Computed values

hybrid DFT (HSE06) run on Mn6S4SeTe (Cm), +1% uniaxial strain along [001] (remark: not the ground state) finished: highest spin moment of any atom = 4.601 Bohr magnetons, strain-induced change in total energy = 0.362 meV per atom, uniaxial normal stress (compression negative) = 0.471 GPa
DFT (LDA) run on rhombohedral Pb6Sn3Si5 (R3m) finished: theoretical bandgap energy = 0.00 eV
PET-OMat-S (machine-learned potential) run on Y3Ge7 (Cmmm), +3.6% biaxial strain in the (001) plane, other dimensions held finished: strain-induced change in total energy = 25.11 meV per atom, average in-plane stress (σxx + σyy)/2 (tensile > 0) = 4.956 GPa
DFT (r2SCAN) run on hexagonal CuNi5 (P-6m2) finished: volume per atom = 10.7 Å³/atom
hybrid DFT (HSE06) run on tetragonal MoW3O12 (I4mm) (remark: doubtful) finished: extinction coefficient k at 589 nm = 0.018
WC run on cubic NbSn3N (Pm-3m) finished: density of electronic states g(E) within roughly 0.2 eV on either side of the Fermi level = 0.681 states/eV per atom
MACE-MPA-0 (machine-learned potential) run on orthorhombic Mn3B4 (Immm), -0.8% equibiaxial strain in (100) finished: volume per atom = 7.5 Å³/atom [lab value: unstrained Mn3B4 (Immm): volume 8.24 Å³/atom (diffraction)]
DFT (LDA) run on tetragonal Cu2MgF8 (I422) finished: volume per atom = 10.7 Å³/atom
hybrid DFT (HSE06) run on rhombohedral SrPbSTe (R3m) finished: effective mass of electrons = 0.23 m₀
DFT (r2SCAN) run on rhombohedral CrTa3Zr2 (R-3m), +2.4% uniaxial strain parallel to [1-100] finished: lattice parameter a = 5.756 Å, cell parameter along the c axis = 12.16 Å, density ρ = 11.28 g cm⁻³, mean distance to the closest neighbouring atom = 2.745 Å, shortest Ta nearest-neighbour distance = 2.608 Å, d_max from Ta to its first coordination shell = 3.260 Å
DFT (r2SCAN) run on monoclinic Cu2SO3 (P2_1/c) finished: effective mass of electrons = 1.89 m₀
HSEsol run on orthorhombic Mo4SiGe (Pmc2_1) finished: theoretical bandgap energy = 0.00 eV
DFT (r2SCAN) run on rhombohedral CaSr2B6O12 (R-3) finished: effective mass of electrons = 0.55 m₀
DFT (r2SCAN) run on rhombohedral CrCuTe2 (R-3m), at p = 8 GPa (remark: doubtful: it relaxed to a cell whose proportions differ from the given one's by over 8%) finished: density of electronic states g(E) within roughly 0.2 eV on either side of the Fermi level = 0.199 states/eV per atom, avg. Fermi velocity vF = 3.438 10⁵ m/s, spin polarization P close to the Fermi level = 78.53 %, highest spin moment of any atom = 3.078 Bohr magnetons
PET-OMat-S (machine-learned potential) run on orthorhombic Al2In2NAs3 (Pmm2) finished: ΔEf = -0.32 eV atom⁻¹
PET-MAD-S 1.6+D3(BJ) (machine-learned potential) run on Ga4Al4Se7S (P3m1), at 4.5 GPa finished: volume per atom = 21.9 Å³/atom